First-principles data

Q: What does DFT (r2SCAN) give for Sc4SbS2 (Cmcm)?
A: The formation energy is -1.6 eV/atom.

Task: estimate the HSEsol result for ordered Hg0.125Cd0.875In2Br4 (C2/m).
Answer: formation energy -0.8 eV/atom

Task: estimate the rev-vdW-DF2 result for PdGa8Ge3Br32 (C2/m).
Answer: formation energy -0.7 eV/atom

Q: What does DFT (r2SCAN) give for PaTc2Ga (Fm-3m)?
A: The formation energy is -0.3 eV/atom.

Q: What does DFT (r2SCAN) give for ScNi (Pm-3m)?
A: The formation energy is -0.5 eV/atom.
When ScNi (Pm-3m) is measured, the formation enthalpy is -89.3 kJ/mol, or -0.463 eV per atom (give or take 0.024, by direct synthesis calorimetry).

Q: What does hybrid DFT (HSE06) give for La7ScTa8O8N16 (P1)?
A: The formation energy is -2.0 eV/atom.

Q: What does r2SCAN+rVV10 give for Sc4BiS2 (Cmcm)?
A: The formation energy is -1.5 eV/atom.

Task: estimate the r2SCAN+rVV10 result for NbSeS (Pnma).
Answer: formation energy -1.1 eV/atom

Q: What does r2SCAN+rVV10 give for hexagonal Na2CO3?
A: The formation energy is -1.9 eV/atom.
When Na2CO3 (C2/m) is measured, the formation enthalpy is -1131 kJ/mol (298 K).

Q: What does DFT (r2SCAN) give for Mn4Fe3Al (P4mm)?
A: The formation energy is 0.0 eV/atom.

Task: estimate the r2SCAN+rVV10 result for Y2TiN (Immm).
Answer: formation energy -1.0 eV/atom

Task: estimate the hybrid DFT (HSE06) result for TbTiO3Br (C2/m).
Answer: formation energy -3.2 eV/atom